DFT results

1. anatase (TiO2), +1% biaxial strain in the (001) plane: GFN1-xTB (tight binding) strain energy Es 1.349 meV atom⁻¹, avg. in-plane stress (+ = tension) 2.103 GPa
2. A15 Cr3Pt [Pm-3n]: r²SCAN volume 12.4 Å3/atom [lab value: volume = 13.03 Å³/atom (diffraction)]
3. tetragonal Fe2HfB2 [I4/mmm]: mBEEF DOS near EF (about ±0.4 eV) 0.343 states/eV per atom, largest atomic spin magnetic moment 1.894 μ_B
4. hexagonal Ga2ZnSiO6 [P-6m2]: rev-vdW-DF2 volume 10.7 Å3/atom
5. rhombohedral Sc7YN8 [R-3m]: SevenNet-0 (machine-learned potential) elastic stiffness c44 95.92 GPa, polycrystalline Poisson's ratio ν (Hill average) 0.273, speed of sound (longitudinal, polycrystalline) 8.393 km s⁻¹, transverse elastic wave velocity in the polycrystal 4.693 km s⁻¹, Debye temperature from elastic constants 680.7 K
6. ZrS2 [R-3m]: r2SCAN+D3(BJ) volume 23.2 Å3/atom
7. hexagonal Co2Nb [P6_3/mmc], -0.5% uniaxial strain along [0001]: HISS net magnetization 1.54 μB/atom
8. Nb5W4 [I4/mmm]: MACE-MPA-0 (machine-learned potential) B0 253 GPa